DFT results

With r²SCAN+D3(BJ), we obtain for MgBr2 (space group R-3m) (remark: doubtful) a lattice thermal conductivity κL along c at 300 K of 0.851 W m⁻¹ K⁻¹.
With GGA-PBEsol, we obtain for rhombohedral Zn3Mg2Se5 (space group No. 160) (remark: doubtful) a lattice thermal conductivity κL along c at 300 K of 7.968 W m⁻¹ K⁻¹.
With rev-vdW-DF2, we obtain for GaSCl (space group R3m) (remark: doubtful: two programs disagree under rev-vdW-DF2) a lattice thermal conductivity κL along c at 300 K of 1.686 W m⁻¹ K⁻¹.
When TiPbO3 (P4mm) is measured, the thermal conductivity is 2 W/(m K) (single crystal). With r²SCAN, we obtain for macedonite (TiPbO3) (remark: doubtful: two programs disagree under PBEsol) a lattice thermal conductivity κL along c at 300 K of 4.017 W m⁻¹ K⁻¹.
With GGA-PBEsol, we obtain for tetragonal SnSiO4 (space group No. 113) (remark: doubtful) a lattice thermal conductivity κL along c at 300 K of 17.76 W m⁻¹ K⁻¹.
With GGA-PBEsol, we obtain for tetragonal AlB2N2P (space group No. 119) (remark: doubtful: two programs disagree under PBEsol) a lattice thermal conductivity κL along c at 300 K of 46.45 W m⁻¹ K⁻¹.
Calculations on ZnInAlS4 (space group I-4) with r²SCAN (remark: doubtful) yield a lattice thermal conductivity κL along c at 300 K of 10.87 W m⁻¹ K⁻¹.
With r²SCAN, we obtain for rhombohedral Ga5P4As (space group No. 160) (remark: doubtful) a lattice thermal conductivity κL along c at 300 K of 34.56 W m⁻¹ K⁻¹.
Calculations on trigonal AlGa3In2As6 (space group No. 156) with r²SCAN (remark: doubtful) yield a lattice thermal conductivity κL along c at 300 K of 12.05 W m⁻¹ K⁻¹.
Calculations on trigonal BSe (space group No. 164) with rev-vdW-DF2 (remark: doubtful: two programs disagree under rev-vdW-DF2) yield a lattice thermal conductivity κL along c at 300 K of 3.889 W m⁻¹ K⁻¹.
With GGA-PBEsol, we obtain for rhombohedral Ga5P3Sb2 (space group No. 160) (remark: doubtful) a lattice thermal conductivity κL along c at 300 K of 10.81 W m⁻¹ K⁻¹.
With r²SCAN, we obtain for tetragonal Bi2Mg2Ba (space group No. 139) (remark: doubtful) a lattice thermal conductivity κL along c at 300 K of 0.913 W m⁻¹ K⁻¹.
Measurements on unstrained BN (P63/mmc) find a thermal conductivity of 3.3 W/(m K) (along c, 295 K, thermoreflectance). With r²SCAN+rVV10, we obtain for rhombohedral BN (+2% [11-20] uniaxial strain) (remark: doubtful: two programs disagree under rev-vdW-DF2) a lattice thermal conductivity κL along c at 300 K of 12.65 W m⁻¹ K⁻¹.